First-principles data

* Ag2MgO4 (I4_1/amd, #141): r²SCAN+U E_f -0.88 eV per atom
* MoTe2 (Pmn2_1, #31), spin-unpolarized: DFT (r2SCAN) E_f -0.30 eV per atom; vs observed: MoTe2 (P21/m): formation enthalpy -84 kJ/mol (powder, 298.15 K, quoted from O'Hare and Hope)
* Cs3Bi (P63/mmc), no spin: DFT (r2SCAN) E_f -0.49 eV per atom
* telluronevskite (Bi3TeSe2) (P-3m1): r²SCAN+rVV10 E_f -0.32 eV per atom
* A15 Zr3Au: DFT (r2SCAN) E_f -0.38 eV per atom
* Sr2Au3Bi (Pmmn, #59): DFT (r2SCAN) E_f -0.78 eV per atom
* Sc3Ru3CP2 (P-62m, #189): DFT (r2SCAN) E_f -0.93 eV per atom
* Hf2CS MAX phase (P63/mmc): DFT (r2SCAN) E_f -1.49 eV per atom
* Ga3Se4 (P-43m, #215): r²SCAN+rVV10 E_f -0.55 eV per atom
* LaScHg (P4/nmm): DFT (r2SCAN) E_f -0.43 eV per atom
* HgZnTeS (R3m, #160): DFT (r2SCAN) E_f -0.44 eV per atom
* KSnO2 (P-1): r²SCAN+rVV10 E_f -1.77 eV per atom